Simulation summary

## monoclinic iron phosphorus trisulfide (FePS<sub>3</sub>) (C2/m, monoclinic), +2.25% biaxial (001) strain at constant perpendicular cell length
HSEsol results
net moment: 0.80 μB per atom

## HfSnS<sub>2</sub>Se<sub>2</sub>, 2D slab, cell parameters taken from TiSnS<sub>2</sub>Se<sub>2</sub>
GGA-PBE results
density of states within about 0.2 eV of the Fermi level: 0.177 states/eV per atom

## cubic boron arsenide (F-43m, cubic), [110], [001] shear strain component = +3.38%
GFN1-xTB (tight binding) results
hole mass (harmonic mean over directions): 0.220 m_e
energy relative to the unstrained cell: 7.162 meV/atom
shear stress: 5.195 GPa

## monoclinic GeSi<sub>2</sub>N<sub>4</sub> (Pm, monoclinic), uniaxial strain ε = +1% along [010]
DFT-LDA results
energy relative to the unstrained cell: 1.306 meV/atom
uniaxial stress, positive in tension: 4.358 GPa

## monoclinic SnGeSi<sub>8</sub>C<sub>10</sub> (Pm, monoclinic), [001], [010] shear strain component = +5.4%
GGA-PBEsol results
mean electron mass: 0.32 electron masses

## cubic HfMo (Pm-3m, cubic)
r²SCAN results
remark: without LO-TO splitting
top optical phonon: 179 cm⁻¹

## orthorhombic RbFe<sub>2</sub>TaO<sub>6</sub> (Imm2, orthorhombic)
PBE+U results
computed gap between filled and empty bands at the mesh's k-points, which can be wider than the band gap (0 if under 0.1 eV): 2.79 eV

## triclinic Si<sub>6</sub>Ge<sub>3</sub>CSn<sub>2</sub> (P1, triclinic), under biaxial strain of +3% in the (010) plane
PET-MAD-S 1.6 (machine-learned potential) results
energy relative to the unstrained cell: 18.75 meV/atom
mean in-plane stress, positive in tension: 4.651 GPa

## orthorhombic ordered Hf<sub>0.25</sub>Zr<sub>0.75</sub>O<sub>2</sub> (Amm2, orthorhombic), under biaxial strain of -0.75% in the (001) plane
GGA-PBE results
volume: 11.3 Å³ per atom

## trigonal MgSnO<sub>2</sub> (P3m1, trigonal)
GGA-PBE results
remark: without LO-TO splitting
top optical phonon: 531 cm⁻¹

## hexagonal NaNbS<sub>2</sub> (P6<sub>3</sub>/mmc, hexagonal)
PET-OMAD-S (machine-learned potential) results
volume: 17.5 Å³ per atom
experiment: volume = 17.81 Å³/atom (diffraction)

## orthorhombic lead metastannate (PbSnO<sub>3</sub>) (Cmcm, orthorhombic)
HSE results
computed band gap: 2.99 eV
experiment: PbSnO3 (Fd-3m): band gap = 2.8 eV (powder, UV-vis diffuse reflectance)

## orthorhombic Ba<sub>3</sub>ZrTi<sub>2</sub>O<sub>9</sub> (Pmm2, orthorhombic)
HSE results
computed smallest direct gap: 4.011 eV

## orthorhombic InGaNAs (Pmm2, orthorhombic)
PET-OMat-S (machine-learned potential) results
remark: without LO-TO splitting
top optical phonon: 424 cm⁻¹

## gamma-tungsten trioxide
GGA-PBEsol results
remark: doubtful
mean electron mass: 0.44 electron masses
experiment: electron mass = 0.9 m_e (298 K, approximate value)

## rhombohedral magnesium germanium nitride (MgGeN<sub>2</sub>) (R3m, rhombohedral), under biaxial strain of -0.75% in the (0001) plane
MACE-MPA-0 (machine-learned potential) results
remark: without LO-TO splitting
top optical phonon: 789 cm⁻¹